Calculated properties

compound & space group & system & theory & remark & mean atomic volume [Å³/atom] & observed \\
\hline
GeSnSTe & P4/mmm & at p = 4 GPa & vdW-DF-C09 & - & 24.7 & - \\
trigonal tellurium & P3$_2$21 & uniaxial strain ε = +3.6% along [0001] & rev-vdW-DF2 & - & 34.6 & unstrained Te (P3121): volume = 34.00 Å³/atom (diffraction) \\
MnFe$_2$ & P$\bar{3}$m1 & - & PET-OMat-S (machine-learned potential) & - & 11.0 & - \\
Bi$_2$InN$_3$ & P$\bar{3}$m1 & - & PET-OMat-S (machine-learned potential) & - & 15.7 & - \\
FeRhPtAl & Pmmm & at p = 4.5 GPa & optB88-vdW & - & 13.9 & - \\
Al$_3$B$_5$As$_8$ & P3m1 & - & r2SCAN+D3(BJ) & - & 16.7 & - \\
HfZrSi$_2$O$_8$ & I$\bar{4}$ & uniaxial strain ε = -2% along [001] & DFT (PBEsol) & - & 9.6 & - \\
Ge3Pb5O8 & Imm2 & - & vdW-DF-C09 & - & 17.8 & - \\
InBP$_2$ & R3m & -1.2% equibiaxial strain in (0001) & PET-OMAD-S (machine-learned potential) & - & 17.4 & - \\
ZrTa & P-3m1 & - & EAM (force field) & doubtful: it relaxed to a cell whose proportions differ from the given one's by over 8% & 20.6 & - \\
HfVCN & R3m & - & DFT (r2SCAN) & - & 10.4 & - \\
lutetium orthoaluminate & Cm & - & DFT (PBE) & - & 12.3 & - \\
K$_5$CuSe$_3$ & P$\bar{6}$2m & +0.75% equibiaxial strain in (0001) & DFT (PBEsol) & - & 35.3 & - \\
W$_4$SeS$_7$ & Cm & - & PET-MAD-S 1.6+D3(BJ) (machine-learned potential) & - & 18.3 & - \\
Hf$_3$SnS$_8$ & I$\bar{4}$2m & - & SevenNet-l3i5 (machine-learned potential) & - & 21.0 & - \\
TiTaNbCo9 & P4mm & -1% biaxial strain in the (001) plane & DFT (PBE) & - & 11.7 & - \\
hexagonal close-packed elemental cadmium & - & - & DFT (PBE) & - & 22.9 & volume = 21.59 Å³/atom (diffraction) \\
BaSrTiSnO$_6$ & I$\bar{4}$ & - & SevenNet-l3i5 (machine-learned potential) & - & 13.5 & - \\
MgPd$_6$Au & P4/mmm & - & EAM (force field) & - & 15.7 & - \\
WMoSe4 & Pmma & -1% biaxial strain in the (100) plane & PBE+D3(BJ) & - & 19.4 & - \\
ZB gallium monoarsenide & - & uniaxial strain ε = +3% along [110] & PBE+D3(BJ) & - & 23.2 & unstrained GaAs (F-43m): volume = 22.59 Å³/atom (diffraction) \\
SnGeTe2 & P4mm & - & rVV10 & - & 31.9 & - \\
SnTiTe4 & P-3m1 & at 4.5 GPa & rev-vdW-DF2 & - & 26.6 & - \\
Sr2RuTiO6 & P4/mmm & - & DFT (PBE) & - & 12.3 & - \\
RuCo$_2$NiSi$_8$ & R3m & at p = 2.5 GPa & PET-OMAD-S (machine-learned potential) & - & 13.0 & - \\
Sr2HfZrO6 & P4/mmm & - & DFT (PBEsol) & - & 14.0 & - \\
InGe$_2$TaO$_6$ & Fm$\bar{3}$m & - & MACE-MPA-0 (machine-learned potential) & - & 13.6 & - \\
Ga$_3$Al$_4$PAs$_6$ & Cm & +1% equibiaxial strain in (100) & PET-MAD-S 1.6 (machine-learned potential) & - & 22.8 & - \\
Cd$_5$HgS$_2$Se$_4$ & P3m1 & +0.8% equibiaxial strain in (0001) & DFT (PBE) & - & 29.0 & - \\
fluorite-type LuH2 & Fm-3m & +1% biaxial strain in the (111) plane & DFT (PBE) & - & 10.7 & unstrained LuH2 (Fm-3m): volume = 10.62 Å³/atom (diffraction) \\
GaAl3N4 & Pm & Pm order with 42% unlike pairs & DFT (PBE) & - & 10.9 & - \\
BaDy$_2$NiS$_5$ & I4/mcm & - & DFT (PBE) & - & 21.7 & - \\